Computed values

compound  space group  system  method  remark  calculated energy band gap [eV]  experiment
AgCl6RbRh  P312  -  HSE06 hybrid DFT  -  0.62  -
CuLa3O2S3  Pnma  on the r2SCAN structure  G₀W₀@r2SCAN  -  2.06  -
CuInSTe  I212121  -  GW (G₀W₀@HSE06)  -  1.07  -
BiCr2O8Ti  Cmmm  -  HSE06 hybrid DFT  -  0.70  -
Ce2Cs2S6Sc  C2/m  -  HSE06 hybrid DFT  -  1.46  -
C2PdRb2  P-3m1  -  GW (G₀W₀@r2SCAN)  -  2.88  optical gap = 2.77 eV (at the absorption edge's inflection point, at an unstated temperature, by diffuse reflectance, on a powder)
SrRu1.5Sb0.5O6  P-31m  random alloy  HSE06 hybrid DFT  -  2.27  -
F6FrMn2  Imma  -  HSE06 hybrid DFT  -  1.07  -
AlCuSSe  I212121  -  GW (G₀W₀@r2SCAN)  -  2.82  -
TmNiBi  F-43m  -  GW (G₀W₀@HSE06)  4f levels left out  0.48  -
Cl3CrFTl2  Cmmm  -  r2SCAN+U+rVV10  -  1.29  -
Br3Tc  P63/mcm  -  HSE06 hybrid DFT  -  1.48  -
Np3O12Tl2Zn  C2/m  -  HSE06 hybrid DFT  -  2.34  -
Ag2Ga2Se3Te  C2  -  GW (G₀W₀@r2SCAN)  -  1.59  -
BaLa2ZnO5  I4/mcm  -  GW (G₀W₀@r2SCAN)  -  5.13  optical gap = 4.7 eV (roughly, from a Tauc plot for an indirect gap, at an unstated temperature, by diffuse reflectance, on a powder)
InMo4S8  F-43m  -  HSE06 hybrid DFT  -  1.11  -